| formula | symmetry | case | functional | remark | result | observed |
|---|---|---|---|---|---|---|
| NbFeIrNi | No. 10 | - | r2SCAN meta-GGA | - | calculated VBM–CBM gap 0.0 eV | - |
| Rh5Pb | No. 10 | - | r2SCAN meta-GGA | - | electronic DOS in a window of about ±0.4 eV centered on the Fermi energy 1.235 states/eV per atom; ω_max(Γ) of the simulation cell 216.1 cm⁻¹ | - |
| AlBP2 | R3m | - | DFT (PBEsol) | - | volume per atom 16 A^3/atom | - |
| NaScTiPbO6 | R3 | - | Hartree-Fock | doubtful: it includes the strain energy of another functional's geometry | ΔH_mix relative to NaScPb2O6 (R3) and NaScTi2O6 (R3) -4.644 meV atom⁻¹ | - |
| ordered Sr0.5Ca0.5HfN2 | No. 99 | (001) in-plane biaxial strain of +1.6% | r2SCAN meta-GGA | - | energy relative to the unstrained structure 5.525 meV atom⁻¹; avg. in-plane stress (+ = tension) 3.380 GPa | - |
| CdHgZnTe3 | No. 25 | - | Stillinger-Weber (force field) | - | volume per atom 32 A^3/atom | - |
| wurtzite gallium monophosphide | No. 186 | (11-20) in-plane biaxial strain of +1.5% | GFN1-xTB (tight binding) | - | volume per atom 23 A^3/atom | unstrained GaP (F-43m): volume = 20.24 Å³/atom (diffraction) |
| Au3TaS3Te | No. 160 | - | PET-MAD-S 1.6 (machine-learned potential) | - | bulk modulus B_0 39 GPa | - |
| NbTa2Mo | No. 216 | - | PET-OMAD-S (machine-learned potential) | - | VRH shear modulus G 36.67 GPa; Young's modulus E in the Hill approximation 103.2 GPa; elastic tensor component C11 242.0 GPa; elastic tensor component C12 158.8 GPa; elastic tensor component C44 33.74 GPa; isotropic Poisson ratio (VRH) 0.408 | - |
| fergusonite lanthanum orthoniobate | No. 15 | uniaxially strained by -1.6% along [001] | DFT (PBEsol) | - | energy relative to the unstrained structure 1.678 meV atom⁻¹; uniaxial stress (+ tensile, − compressive) -2.501 GPa | - |
| K3Cu3As2 | No. 166 | - | DFT (PBEsol) | - | volume per atom 24 A^3/atom | - |
| Pt5Ga | No. 12 | - | DFT (PBEsol) | - | θ_D^el 245.0 K | - |